With PBE+D3, we obtain for hexagonal AgGa (space group P-6m2, #187) an atomic volume of 16.9 Å³/atom. Experiment gives AgGa (Pm-3m) a volume of 15.94 Å³/atom (diffraction).
With DFT (PBEsol), we obtain for antifluorite Li2Se (-1.6% strain applied along the [001] axis) an isotropic Poisson ratio (VRH) of 0.201, a polycrystalline longitudinal sound velocity of 4.959 km s⁻¹, a speed of sound (shear waves, polycrystal) of 3.034 km s⁻¹ and a Debye temperature from elastic wave velocities of 385.2 K.
Calculations on ringwoodite (Mg2SiO4) (at a pressure of 7.5 GPa) with DFT (PBEsol) (remark: doubtful) yield a hole conductivity effective mass (directional harmonic mean) of 2.867 m_0.
With GW (G₀W₀@PBE), we obtain for antifluorite Na2Se (space group Fm-3m) (+3% biaxial strain in the (001) plane, other dimensions held) a calculated energy gap of 3.44 eV.
With rev-vdW-DF2, we obtain for 2H-MoSSe (space group P6_3mc, #186) (biaxially strained by +2% in the (0001) plane) a cell length a of 3.298 Å, a unit-cell parameter c of 12.53 Å, a theoretical density of 5.821 g/cm³, an average nearest-neighbor distance of 2.470 Å, a distance from selenium to the closest atom in its first coordination shell of 2.548 Å and a maximum distance from Se to its first-shell neighbors of 2.548 Å.
Calculations on rhombohedral PbPtSeTe (space group R3m, #160) with DFT-LDA yield a near-Fermi-level density of states (DOS, window half-width ≈ 0.2 eV) of 0.418 states/eV per atom and an average vF of 7.376 10⁵ m/s.
Calculations on zinc-blende BeSe (space group F-43m) (at 5 GPa) with PBEsol on HSE06 bands with spin–orbit coupling yield a μn (directional avg., T = 300 K) of 780.9 cm² V⁻¹ s⁻¹ and a directionally averaged hole mobility at 300 K of 389.1 cm² V⁻¹ s⁻¹.
Calculations on rhombohedral ordered Mg0.5Zn0.5O (space group R3m, #160) (+1.5% biaxial (0001) strain at constant perpendicular cell length) with rigid-ion Morse (force field) yield a lowest ω_opt(Γ) (< 0 if imaginary) of 119.2 cm-1.
Calculations on AlB2-type ZrB2 (space group P6/mmm, #191) (biaxially strained by -2.4% in the (11-20) plane) with DFT (PBEsol) yield a near-Fermi-level density of states (DOS, window half-width ≈ 0.2 eV) of 0.099 states/eV per atom, an intraband plasma frequency ωp (isotropic average) of 4.516 eV, a direction-averaged ρλ of 22.68 10⁻¹⁶ Ω m², a strain energy of 23.62 meV/atom and a mean in-plane stress σ∥ (positive = tensile) of -16.46 GPa.
Calculations on rhombohedral ZnGeN2 (space group R-3m, #166) with rSCAN yield a hole conductivity effective mass (directional harmonic mean) of 0.627 m_0.
With DFT (PBE), we obtain for hexagonal Lu (space group P6_3/mmc, #194) (-2% strain applied along the [0001] axis) a near-Fermi-level density of states (DOS, window half-width ≈ 0.2 eV) of 1.615 states/eV per atom, an average vF of 3.230 10⁵ m/s, a strain energy of 3.298 meV/atom and a uniaxial stress (tension positive) of -1.894 GPa.
With DFT (PBEsol), we obtain for Al2Ti (space group Immm) a lowest ω_opt(Γ) (< 0 if imaginary) of 221.0 cm-1.